| Formula | Symmetry | Case | Method | Result | measured |
|---|---|---|---|---|---|
| CoAg | No. 156 | ε_biax = -1.5% in the (0001) plane | GGA-PBEsol | a-axis lattice constant 2.641 Å; unit-cell edge length c 8.897 Å; volumetric mass density 10.31 g/cm^3; mean nearest-neighbor separation 2.505 Å; shortest Ag–neighbor distance in the first coordination shell 2.641 Å; maximum distance from Ag to its first-shell neighbors 2.945 Å | - |
| MnP-type PdSi | - | ε_biax = +0.75% in the (001) plane | GGA-PBE | a-axis lattice constant 5.658 Å; b-axis length 3.499 Å; unit-cell edge length c 6.128 Å; volumetric mass density 7.364 g/cm^3; mean nearest-neighbor separation 2.460 Å; shortest Pd–neighbor distance in the first coordination shell 2.460 Å | PdSi (Pnma): a = 5.65, b = 3.4, c = 6.15 Å (powder, X-ray diffraction, on the paper's own axes); unstrained PdSi (MnP type, Pnma): density = 7.62 g/cm³ (X-ray density) |